Computed values

We ran PBE0 on CdCl2-type NiCl2 (remark: of the electrons alone, at long wavelengths) and found that its RI is 1.76 and its n_max − n_min is 0.308.
We ran RPBE on montebrasite (LiAl(PO4)(OH)) (remark: of the electrons alone, at long wavelengths) and found that its RI is 1.65 and its n_max − n_min is 0.0314. Experimentally, it has a refractive index of 1.613 (montebrasite, at 589 nm, least principal value).
When Be3Al2Si6O18 (P6/mcc) is calculated with r2SCAN (remark: of the electrons alone, at long wavelengths), the RI is 1.56 and the n_max − n_min is 0.00164. Experimentally, Be3Al2Si6O18 (P6/mcc) has a refractive index of 1.59 (beryl, at 589 nm, birefringent, single value) and a size of the birefringence of 0.006 (beryl, at 589 nm, uniaxial negative).
When rock salt BaO (using the r²SCAN-relaxed structure) is calculated with HSE06 (remark: on the structure from r²SCAN, of the electrons alone, at long wavelengths), the RI is 1.92 and the n_max − n_min is 0.000. Experimentally, it has a refractive index of 1.883 (long-wavelength limit, n infinity).
When melilite-type Ca2ZnSi2O7 is calculated with revPBE+D3 (remark: of the electrons alone, at long wavelengths), the RI is 1.74 and the n_max − n_min is 0.00924. Experimentally, it has a refractive index of 1.657 (at 589 nm, along c).
When rhombohedral NdAlO3 is calculated with revPBE+D3 (remark: of the electrons alone, at long wavelengths), the RI is 2.13 and the n_max − n_min is 0.0305.
When rhombohedral B4C (R-3m) is calculated with BLYP (remark: of the electrons alone, at long wavelengths), the RI is 2.82 and the n_max − n_min is 0.301. Experiment gives it a refractive index of 3.231 (trigonal, at 589 nm).
We ran PBEsol on wurtzite AlN (P6_3mc, hexagonal) (using the r²SCAN-relaxed structure) (remark: on the structure from r²SCAN, of the electrons alone, at long wavelengths) and found that its RI is 2.14 and its n_max − n_min is 0.0540. When it is measured, the refractive index is 2.15 (wurtzite, 300 K, infrared).
We ran PBE+D3 on CaSnSiO5 (C2/c) (remark: of the electrons alone, at long wavelengths) and found that its RI is 1.86 and its n_max − n_min is 0.0514. Experiment gives it a refractive index of 1.784 (malayaite, at 589 nm, single value given for biaxial mineral).
When α-CaF2 is calculated with PBE0 (remark: of the electrons alone, at long wavelengths), the RI is 1.45 and the n_max − n_min is 0.000. Experiment gives it a refractive index of 1.4 (approximate). Experiment gives CaF2 (Fm-3m) a size of the birefringence of 0.0025 (evaporated film, from columnar microstructure, optic axis normal to film).
We ran r2SCAN on monoclinic LaPO4 (lattice parameters and atomic positions from r2SCAN+rVV10) (remark: of the electrons alone, at long wavelengths) and found that its RI is 1.83 and its n_max − n_min is 0.0569. Measurements on LaPO4 (P21/c) find a refractive index of 1.787 (monazite, at 589 nm, middle principal value).
We ran revPBE+D3 on sapphire (Al2O3) (remark: of the electrons alone, at long wavelengths) and found that its RI is 1.80 and its n_max − n_min is 0.00925. In the lab, it shows a refractive index of 1.769 (sapphire, at 589.3 nm, 293 K) and a size of the birefringence of 0.008 (sapphire, single crystal, at 1053 nm).
We ran PBEsol on rutile SnO2 (remark: of the electrons alone, at long wavelengths) and found that its RI is 2.17 and its n_max − n_min is 0.0701. Measurements on SnO2 (P42/mnm) find a refractive index of 2.1 and a size of the birefringence of 0.097 (cassiterite (rutile), at 589 nm).
We ran PBE+U on RbCoF3 (Pm-3m, cubic) (remark: of the electrons alone, at long wavelengths) and found that its RI is 1.60 and its n_max − n_min is 0.000. In experiments on it, the refractive index is 1.511 (at 589 nm).
When Bi2O2Se (I4/mmm) is calculated with B3LYP (remark: of the electrons alone, at long wavelengths), the RI is 3.21 and the n_max − n_min is 0.368.
When Ba2TbNbO6 (I4/m, tetragonal) is calculated with revPBE (remark: of the electrons alone, at long wavelengths), the RI is 2.19 and the n_max − n_min is 0.0173.